DFT results

Crystal; Symmetry; Case; Method; Remark; Result; experimental value
Cu1 Pd1 V2; P4/mmm; Zn substituting for Cu (Zn_Cu), site fraction 1/8; r2SCAN+SOC; -; substitution energy -0.26 eV; -
Ag3Au3Sn4Sb4; P-1; -; OFR2; -; E_f -0.01 eV/atom; -
Br4 Ca1 Rb2(010); C2/m; d_slab = 10.8 Å; LDA; -; IP 6.20 eV; -
Pt3 S8 V1; P-3m1; -; HSE06; -; "density of states within about 0.4 eV of the Fermi energy 0.089 states/eV per atom; spin polarisation near the Fermi level 42.68 %; largest local spin magnetic moment μ_spin 1.205 Bohr magnetons"; -
Co3 Si1; Fm-3m; Al substituting for Si (AlSi), site fraction 1/8; PBEsol+DMFT; -; "largest long-lived d-shell local moment in the paramagnetic state 1.567 Bohr magnetons; maximum short-time (τ = 0) d-shell moment 1.838 Bohr magnetons"; -
Ag1 Cl6 Cr1 Rb2; Fm-3m; neutral antisite Rb on the Ag sublattice (RbAg), 40-atom simulation cell; r2SCAN; -; "calculated maximum gap around the Fermi energy 1.832 eV; calculated HOMO-LUMO gap 1.832 eV"; -
Au2 V3; I4/mmm; -; PBEsol; without LO-TO splitting; ω_max(Γ) 317 1/cm; -
Fe1 Ga4 Rh5(110); P4/mmm; d_slab = 6.3 Å; PBEsol+DMFT; -; "largest long-lived d-shell local moment in the paramagnetic state 2.999 Bohr magnetons; maximum short-time (τ = 0) d-shell moment 3.136 Bohr magnetons"; -
Ca2 Cu1 F8(100); C2/m; d_slab = 8.9 Å; PBEsol; -; surface formation energy 0.48 J/m²; -
Au7 In6 Sb2(10-10); P-3m1; d_slab = 7.9 Å; PET-OMAD-S (machine-learned potential); -; surface formation energy 0.63 J/m²; -
Cd2 S2 Te1 Zn1(11-20); P3m1; d_slab = 8.3 Å; PBEsol; -; E_vac − E_CBM 4.09 eV; -
Mo1 Se4 Ta1; -; Sb substituting for Se (SbSe) (next to 3 Ta) in a sheet, site fraction 1/24; r2SCAN+SOC; -; electron work function 5.34 eV; -
ordered Ta0.25Nb0.75Al3; P2/m; Ga substituting for Al (GaAl) (site 1 of 6), site fraction 1/24; optB86b-vdW; -; density of states within about 0.4 eV of the Fermi energy 0.172 states/eV per atom; -
Ge5 Sn2; P-1; neutral Sn vacancy (VSn) (next to 2 Ge and 2 Sn), 28-atom simulation cell; HSE06; -; density of states within about 0.4 eV of the Fermi energy 0.195 states/eV per atom; -
Co1 Ga4 Rh3; P4/mmm; neutral Rh vacancy (VRh) (14-fold site), 32-atom host supercell, chemical potentials taken from the elemental phases; PBEsol; -; formation enthalpy 1.49 eV; -
ordered Sr1.5Ca0.5Zn; -; (110) surface slab, around 8 angstroms thick, outermost calcium swapped out for cadmium; HSE06; -; electron work function 2.61 eV; -
Ag3 Al4 Cu1 La2; P-4m2; Ga substituting for Al (GaAl) (site 2 of 3), doped with 12.5% gallium; HSE06; -; density of states within about 0.4 eV of the Fermi energy 0.481 states/eV per atom; -
Li3PTe2Se2; Pc; -; PBEsol; -; effective mass of electrons 0.60 mₑ; -
ordered Zr0.75Ti0.25Rh(110); P4/mmm; d_slab = 6.6 Å; r2SCAN; -; surface formation energy 1.63 J/m²; -
Al2 N8 Zn3 Zr3; Cm; neutral Zr vacancy (VZr) (site 2 of 2), 32-atom simulation cell; LDA; -; "total spin moment ms of the cell 3.956 Bohr magnetons; largest local spin magnetic moment μ_spin 1.064 Bohr magnetons"; -
ordered MoS0.5SeTe0.5; -; neutral Se vacancy (VSe) (site 1 of 2) in a sheet, 36-atom host supercell, chemical potentials taken from the elemental phases; LDA; doubtful: it includes the strain energy of another functional's geometry; formation enthalpy 3.16 eV; -
ilmenite MgTiO3; -; Hf substituting for Mg (HfMg), site fraction 1/8; rSCAN; -; "total spin moment ms of the cell 2 Bohr magnetons; largest local spin magnetic moment μ_spin 0.281 Bohr magnetons"; -
Fe1 Ta2 V1; P4/mmm; -; r2SCAN; doubtful; "cell parameter a 3.087 angstrom; c-axis lattice parameter 6.290 angstrom"; -
half-Heusler VRuSb; -; Mn substituting for Ru (Mn_Ru), site fraction 1/8; PBEsol; -; calculated HOMO-LUMO gap 0.000 eV; -
Bi3 Se4; R-3m; -; r2SCAN+D3(BJ); -; E_f -0.34 eV/atom; formation enthalpy = -0.3028 eV/atom (powder, 298 K, EMF of concentration cells)
Cu3 O12 V4 Y1; Im-3; neutral Cu vacancy (Vac_Cu), 40-atom simulation cell; r2SCAN; doubtful; "average nearest-neighbor outward relaxation at the defect site 0.136 angstrom; largest displacement of a host atom 0.136 angstrom"; -
As1 Cu1 Mg1(11-20); P3m1; d_slab = 6.2 Å; PBEsol; doubtful: the gap is so narrow that the bands may be crossed or inverted; calculated minimum direct band gap 0.197 eV; -
Co4 Ga3 Hf2(110); C2/m; d_slab = 11.1 Å; HSE06; -; calculated electronic band gap 0.00 eV; -
SrLa2O4; Fd-3m; Sc substituting for La, 1 in 8; r2SCAN+D3(BJ)-ATM; -; "calculated maximum gap around the Fermi energy 4.048 eV; calculated HOMO-LUMO gap 4.048 eV"; -
ZnInGeAs3; Cm; (010) surface, 4.1 Å film; PBEsol; -; IP 5.08 eV; -
CoIn5; I4/mcm; (100) surface, 6.9 Å film; WC; -; density of states within about 0.4 eV of the Fermi energy 0.709 states/eV per atom; -
Co2 Ni8 Pt1(001); C2/m; d_slab = 5.4 Å; PBEsol+SOC; -; "density of states within about 0.2 eV of the Fermi energy 1.505 states/eV per atom; largest local spin magnetic moment μ_spin 1.974 Bohr magnetons; highest atom-resolved orbital moment mL in absolute value 0.121 Bohr magnetons"; -